{"compound": "K2ZrMoO6", "space_group": "P4/mmm", "system": "at a pressure of 6 GPa", "method": "r2SCAN", "volume change [%]": -3.370}
{"compound": "Sb2Te3", "space_group": "R-3m", "system": "-0.5% biaxial strain in the (0001) plane", "method": "PET-MAD-S 1.6+D3(BJ) (machine-learned potential)", "strain energy [meV/atom]": 0.308, "half-trace of the in-plane stress tensor (compression negative) [GPa]": -0.307}
{"compound": "YMn6Sn6", "space_group": "P6/mmm", "system": "+1.2% strain applied along the [0001] axis", "method": "SCAN", "magnetic moment per atom [μ_B/atom]": 1.41}
{"compound": "BaSrTi2O6", "space_group": "R3m", "method": "rigid-ion Morse (force field)", "remark": "doubtful", "V/N [Å³/atom]": 12.5}
{"compound": "L12 VPd3", "method": "SCAN", "computed VBM–CBM gap [eV]": 0.00}
{"compound": "Sc2GaAlO6", "space_group": "Cm", "system": "-2% strain applied along the [010] axis", "method": "MACE-MPA-0 (machine-learned potential)", "V/N [Å³/atom]": 11.2}
{"compound": "La2ScTiO6", "space_group": "Fm-3m", "method": "PBEsol", "E_f [eV per atom]": -3.38}
{"compound": "SbGaAl2N4", "space_group": "P-42m", "method": "PET-OMAD-S (machine-learned potential)", "V/N [Å³/atom]": 12.6}
{"compound": "C", "space_group": "Fmmm", "system": "+1% strain applied along the [100] axis", "method": "GFN1-xTB (tight binding)", "strain energy [meV/atom]": 2.799, "uniaxial stress (+ tensile, − compressive) [GPa]": 10.43}
{"compound": "SrSbSe2Br", "system": "sheet", "method": "PBE", "near-Fermi-level density of states (DOS, window half-width ≈ 0.2 eV) [states/eV per atom]": 0.361}
{"compound": "Be12Ta", "space_group": "I4/mmm", "method": "RPBE", "near-Fermi-level density of states (DOS, window half-width ≈ 0.4 eV) [states/eV per atom]": 0.183}
{"compound": "BrF3", "space_group": "Cmc21", "system": "+3% strain applied along the [001] axis", "method": "LDA", "computed VBM–CBM gap [eV]": 2.10}
{"compound": "WMoS2Se2", "space_group": "P-6m2", "system": "+1.5% uniaxial strain along [1-100]", "method": "LDA", "remark": "doubtful", "electron effective mass m* [m₀]": 0.52}
{"compound": "elpasolite (K2NaAlF6)", "system": "+1% isotropic strain within the (111) plane", "method": "r2SCAN", "minimum optical phonon frequency ω_min at the Γ point (imaginary modes negative) [cm-1]": 55.79, "⟨ε_∞⟩": 1.938, "long-wavelength refractive index n_∞ averaged over polarisation directions": 1.392, "extraordinary minus ordinary refractive index": 0.000, "observed": "unstrained K2NaAlF6 (Fm-3m): refractive index = 1.376 (at 589 nm)"}
{"compound": "NiCu2Zn", "space_group": "P4/mmm", "system": "+1.5% strain applied along the [001] axis", "method": "PBE", "remark": "doubtful", "average Fermi velocity [10⁵ m/s]": 5.929}
{"compound": "Mn3NiCu2Al6", "space_group": "P2/m", "method": "LDA", "near-Fermi-level density of states (DOS, window half-width ≈ 0.4 eV) [states/eV per atom]": 0.516, "spin polarization P close to the Fermi level [%]": -22.11, "largest atomic spin magnetic moment [μB]": 2.033}
{"compound": "WP2", "space_group": "P63/mmc", "method": "RPBE", "computed VBM–CBM gap [eV]": 0.00, "observed": "WP2 (Cmc21): band gap = 0 eV (a metal, no gap)"}
{"compound": "Mg4As2O9", "space_group": "P-3", "method": "PBE", "lattice constant a [Å]": 5.079, "unit-cell parameter c [Å]": 13.64, "mass per unit volume [g cm⁻³]": 4.261, "average distance from each atom to its closest neighbor [Å]": 1.897, "shortest bond length from As to its first coordination sphere [Å]": 1.780, "maximum first-shell As–neighbour separation r_max [Å]": 1.960}
{"compound": "TaNb2CN2", "space_group": "Immm", "system": "+1% strain applied along the [010] axis", "method": "PBEsol", "computed VBM–CBM gap [eV]": 0.00}
{"compound": "CsKAgInCl6", "space_group": "P42/mmc", "method": "PET-OMat-S (machine-learned potential)", "V/N [Å³/atom]": 30.1}
{"compound": "Ti4Al2CN", "space_group": "P-3m1", "system": "(0001)-plane biaxial strain: -1.5%, cell clamped out of plane", "method": "PBEsol", "near-Fermi-level density of states (DOS, window half-width ≈ 0.2 eV) [states/eV per atom]": 0.425, "strain energy [meV/atom]": 7.186, "half-trace of the in-plane stress tensor (compression negative) [GPa]": -6.003}
{"compound": "cubic Rb3Bi", "space_group": "Fm-3m", "system": "-0.8% strain applied along the [110] axis", "method": "PET-OMAD-S (machine-learned potential)", "V/N [Å³/atom]": 44.4}
{"compound": "WCrN2", "space_group": "P3m1", "method": "HSEsol", "largest atomic spin magnetic moment [μB]": 1.795}
{"compound": "TiHf2O6", "space_group": "C222", "method": "SevenNet-l3i5 (machine-learned potential)", "minimum optical phonon frequency ω_min at the Γ point (imaginary modes negative) [cm-1]": 48.19}
{"compound": "W2MoSi6", "space_group": "C222", "system": "+1.2% isotropic strain within the (100) plane", "method": "PBEsol", "remark": "without LO-TO splitting", "highest phonon wavenumber at q = 0 (without LO–TO splitting) [cm-1]": 406}
{"compound": "SnPtS4", "system": "sheet, +3% uniaxial strain along a shortest lattice vector", "method": "GLLB-SC", "hole effective mass m_h* harmonically averaged over directions [m₀]": 0.575}
{"compound": "Zn2AsF", "space_group": "R3m", "system": "at a pressure of 5 GPa", "method": "SevenNet-l3i5 (machine-learned potential)", "V/N [Å³/atom]": 15.1}
{"compound": "PtMoSeTe3", "system": "free-standing 2D crystal", "method": "rev-vdW-DF2", "near-Fermi-level density of states (DOS, window half-width ≈ 0.2 eV) [states/eV per atom]": 0.839}
{"compound": "K2GdCdSb2", "space_group": "Pmc21", "method": "PBE+U", "computed E_CBM − E_VBM over the mesh k-points only (may exceed the true E_g, taken as 0 if below 0.1 eV) [eV]": 0.00}
{"compound": "MnPS3", "space_group": "C2/m", "system": "+1.5% strain applied along the [010] axis", "method": "LDA+U", "magnetic moment per atom [μ_B/atom]": 0.00}
{"compound": "Gd2Ni12As7", "space_group": "P-6", "method": "PBE+U", "largest atomic spin magnetic moment [μB]": 6.910}
{"compound": "RuCo4Si10", "space_group": "Immm", "system": "-0.75% isotropic strain within the (001) plane", "method": "LDA", "near-Fermi-level density of states (DOS, window half-width ≈ 0.4 eV) [states/eV per atom]": 0.423}